{"compound": "tetragonal TaCrIr₆", "space_group": "P4/mmm", "method": "MACE-MPA-0 (machine-learned potential)", "energy of formation [eV per atom]": -0.44}
{"compound": "orthorhombic Y₃GaO₆", "space_group": "Cmc2₁", "system": "+2% biaxial strain in the (001) plane, other dimensions held", "method": "r2SCAN", "remark": "doubtful", "hole mass (harmonic mean over directions) [m_e]": 1.826}
{"compound": "monoclinic Ti₃NbFe", "space_group": "C2/m", "system": "at 4 GPa", "method": "r2SCAN", "calculated band gap [eV]": 0.00}
{"compound": "SrCaSn2O6", "space_group": "P4/mmm", "method": "LDA (VWN)", "calculated band gap [eV]": 1.41}
{"compound": "ZrTe2", "space_group": "R-3m", "method": "MACE-MPA-0 (machine-learned potential)", "remark": "doubtful: it includes the strain energy of another functional's geometry", "energy of formation [eV per atom]": -0.90, "measured": "ZrTe2 (P-3m1): formation enthalpy = -294.1 kJ/mol (powder, 298.15 K, fluorine combustion calorimetry)"}
{"compound": "rhombohedral ZnIn₂SnO₆", "space_group": "R3", "method": "TASK", "mean electron mass [electron masses]": 0.24}
{"compound": "orthorhombic Co₃Si", "space_group": "Cmcm", "method": "r2SCAN", "energy of formation [eV per atom]": -0.26}
{"compound": "Ag4Ir5", "space_group": "I4/mmm", "method": "PBEsol", "volume [Å³ per atom]": 15.1}
{"compound": "cubic Zr₂MnS₄", "space_group": "Fd-3m", "system": "spins ferromagnetic", "method": "HSE06", "net moment [μB per atom]": 0.61}
{"compound": "triclinic C₁₀H₁₂As₂O₄", "space_group": "P-1", "method": "rVV10", "volume [Å³ per atom]": 10.7}
{"compound": "Ag2CoGeSe4", "space_group": "Pmn21", "method": "PBEsol", "remark": "not the ground state", "density [g/cm³]": 5.914, "mean distance to the nearest neighbour [Å]": 2.393, "lattice constant a [Å]": 7.768, "lattice constant b [Å]": 7.162, "lattice constant c [Å]": 6.694, "mean distance from the Co site to its 4 nearest neighbours [Å]": 2.325}
{"compound": "orthorhombic TiW₂Al₆", "space_group": "C222", "system": "at 6 GPa", "method": "LDA", "density of states within about 0.2 eV of the Fermi level [states/eV per atom]": 0.786}
{"compound": "tetragonal TaNbMn₂Ni₄", "space_group": "P4/mmm", "system": "-1% uniaxial strain along [001]", "method": "PBEsol", "volume [Å³ per atom]": 12.2}
{"compound": "monoclinic MoNb₂Si₃Ge₃", "space_group": "C2", "method": "HSE06", "calculated band gap [eV]": 0.00}
{"compound": "tetragonal Pd₁₂CoSn₃", "space_group": "P4/mmm", "method": "r2SCAN", "net moment [μB per atom]": 0.21}
{"compound": "orthorhombic Cu₂CdSiS₄", "space_group": "Ama2", "method": "r2SCAN", "energy of formation [eV per atom]": -0.50}
{"compound": "monoclinic C₆H₄BClF₃AsO₂", "space_group": "C2/c", "method": "SevenNet-0+D3(BJ) (machine-learned potential)", "lowest optical phonon at the zone centre (negative if imaginary) [cm⁻¹]": 28.73}
{"compound": "CBr3F3Ge", "space_group": "C2/m", "method": "SOGGA11", "remark": "doubtful: it includes the strain energy of another functional's geometry", "energy of formation [eV per atom]": -1.08}
{"compound": "gamma-manganese(II) sulfide", "system": "at 0.5 GPa", "method": "PET-OMat-S (machine-learned potential)", "remark": "not the ground state", "volume [Å³ per atom]": 22.4, "measured": "MnS (F-43m) at ambient pressure: volume = 21.95 Å³/atom (diffraction)"}
{"compound": "tetragonal TaV₂Ge₂", "space_group": "P4/mbm", "system": "+1% uniaxial strain along [100]", "method": "MACE-MPA-0 (machine-learned potential)", "volume [Å³ per atom]": 14.9}
{"compound": "tetragonal Ta₆Mo", "space_group": "I4/mmm", "system": "-3% biaxial strain in the (110) plane", "method": "r2SCAN", "lattice constant a [Å]": 3.275, "lattice constant c [Å]": 22.53, "density [g/cm³]": 16.27, "mean distance to the nearest neighbour [Å]": 2.744, "shortest distance from Mo to its first shell of neighbours [Å]": 2.718, "longest distance from Mo to its first shell of neighbours [Å]": 2.840}
{"compound": "orthorhombic Pt₅Rh₂Al₇", "space_group": "Cmmm", "method": "BEEF-vdW", "density of states within about 0.4 eV of the Fermi level [states/eV per atom]": 0.422}
{"compound": "orthorhombic LaPtGa₂", "space_group": "Cmmm", "system": "-1.5% biaxial strain in the (010) plane", "method": "PBEsol", "density of states within about 0.2 eV of the Fermi level [states/eV per atom]": 0.556, "energy relative to the unstrained cell [meV/atom]": 5.884, "mean in-plane stress, positive in tension [GPa]": -2.957}
{"compound": "tetragonal YV₂Ru₃", "space_group": "P4/mmm", "method": "r2SCAN", "energy of formation [eV per atom]": -0.32}
{"compound": "C12H16Cl2AuN4O2", "space_group": "P-1", "system": "-0.8% biaxial strain in the (001) plane", "method": "HSE06+D3(BJ)", "calculated band gap [eV]": 0.00}
{"compound": "rhombohedral AuAgCu₂In", "space_group": "R3m", "method": "MACE-MPA-0 (machine-learned potential)", "bulk modulus [GPa]": 82}
{"compound": "tetragonal cadmium silicon phosphide", "space_group": "I-42d", "method": "PBEsol", "hole mass (harmonic mean over directions) [m_e]": 0.262, "measured": "hole mass = 0.7 m_e (chalcopyrite)"}
{"compound": "rhombohedral Li₄NCl", "space_group": "R-3m", "method": "WC", "volume [Å³ per atom]": 12.7}
{"compound": "cubic V₄Fe₇RhSi₄", "space_group": "P-43m", "method": "MACE-MPA-0 (machine-learned potential)", "energy of formation [eV per atom]": -0.50}
{"compound": "Ga3NSb2", "space_group": "P3m1", "method": "HSE06", "remark": "doubtful: it includes the strain energy of another functional's geometry", "energy of formation [eV per atom]": 0.15}
{"compound": "tetragonal Li₃Hg₂In₃Se₈", "space_group": "P-4", "method": "PET-OMat-S (machine-learned potential)", "remark": "without LO-TO splitting", "top optical phonon [cm⁻¹]": 321}
{"compound": "orthorhombic MgSnCSe", "space_group": "Amm2", "method": "MACE-MPA-0 (machine-learned potential)", "transverse speed of sound in a polycrystal [km/s]": 2.478, "elastic Debye temperature [K]": 300.1}